First-principles data

Q: What does r2SCAN+rVV10 give for a (0 1 0)-oriented surface of Bi₃AlO₆ (space group Cmc2₁) (remark: the crystal distorts in a learned potential)?
A: The ionization potential (semilocal DFT) is 6.28 eV and the semi-local DFT electron affinity (EA) is 3.40 eV.

Q: What does DFT-r2SCAN give for Lu₂(HPO₃)₃ (space group Pnma)?
A: The ΔH_f is -2.39 eV per atom.

Task: estimate the DFT-r2SCAN result for Ni₃Pt₄Zn (space group I4/mmm).
Answer: volume 13.4 Å^3/atom

Task: estimate the r2SCAN+rVV10 result for In₂SbTe (space group P4/mmm).
Answer: total magnetic moment per atom 0.00 Bohr magnetons per atom

Q: What does r2SCANh give for YSc₁₇Ir₆O₃₆ (space group P1)?
A: The theoretical energy gap including spin-orbit interaction is 3.30 eV, the density ρ is 6.08 g/cm³ and the E_compound − E_competing phases is 56 meV/atom.

Q: What does RPA on RPBE's orbitals, for r2SCAN+rVV10's lowest face give for GaAlN₂ (space group P3m1)?
A: The γ_RPA is 2.20 J/m2.

Q: What does rev-vdW-DF2 give for hexagonal ZnTiO₃?
A: The total magnetic moment per atom is 0.00 Bohr magnetons per atom.

Task: estimate the DFT-r2SCAN result for a (1 5 1)-oriented surface of PtAuAsS₂ (space group Cmc2₁).
Answer: γ_surf 0.60 J/m2

Task: estimate the DFT-HSE06 result for 1T-HfS₂ (space group P3̄m1).
Answer: theoretical direct gap E_g^dir 2.74 eV and theoretical energy gap including spin-orbit interaction 1.74 eV
Measurements on it find a band gap of 1.96 eV (1T octahedral layered).

Q: What does DFT-r2SCAN give for MnNi₄Zn₃ (space group I4/mmm)?
A: The shear modulus G is 50 GPa and the elastic modulus (E) is 135 GPa.

Task: estimate the DFT-r2SCAN result for a (1 1 0)-oriented surface of Zr₂BN (space group P4/mmm).
Answer: E_vac − E_F 3.68 eV

Q: What does DFT-r2SCAN give for Ca₂Pt₈Si (space group P6̄m2)?
A: The total magnetic moment per atom is 0.00 Bohr magnetons per atom.

Task: estimate the DFT-r2SCAN result for a (1 0 3)-oriented surface of CaZr₂Ir₂ (space group I4/mmm).
Answer: γ_surf 1.48 J/m2

Task: estimate the r2SCAN+rVV10 result for the (10-2) surface of CaGa(HAsO4)(AsO4)·2H2O (space group P21).
Answer: γ_surf 0.65 J/m2

Task: estimate the r2SCAN+U result for 2H-BaNiO₃.
Answer: theoretical band gap after filling with lithium 1.20 eV

Task: estimate the r2SCANh result for Ba2Ge2Se5 (space group Pnma).
Answer: theoretical band gap 2.22 eV

Task: estimate the DFT-r2SCAN result for Pt at infinite dilution in Hf₆N (space group P3̄1m).
Answer: solution energy of Pt relative to its pure element -0.34 eV, platinum solution energy E_sol at saturation 2.29 eV and Pt-induced volume change per dopant atom -6.2 Å³

Task: estimate the the study of a defect (r2SCAN+rVV10, against HSE06's band edges, with one trapped carrier's self-interaction removed) result for Sb_Te in AgMg₂InTe₄ (space group I4̄2m).
Answer: defect formation enthalpy at mid-gap E_F under the growth conditions most favourable to the defect 1.26 eV

Q: What does r2SCAN+rVV10 give for a (3 1 2̄)-oriented surface of BiTe₂ (space group C2/m)?
A: The γ_surf is 0.36 J/m2.

Q: What does a calculation of effective masses (r2SCAN on HSE06's structure, without spin-orbit coupling) give for Ga₂GeS (space group I4̄2d)?
A: The energy separation between the VBM and the opposite-spin valence band edge is 0.00 eV.

Task: estimate the DFT-r2SCAN result for Sc₂GeTe₄ (space group R3̄m).
Answer: incompressibility 25 GPa

Q: What does DFT-r2SCAN give for In₂HfS₃ (space group P2₁/m)?
A: The total magnetic moment per atom is 0.00 Bohr magnetons per atom.

Task: estimate the DFT-r2SCAN result for Y2PdAs2 (space group P63mc).
Answer: total magnetic moment per atom 0.00 Bohr magnetons per atom

Task: estimate the DFT-r2SCAN result for La₂SbH₃ (space group C2/m).
Answer: density ρ 5.91 g/cm³, E_compound − E_competing phases 11 meV/atom and cohesive energy (E_coh) 3.86 eV per atom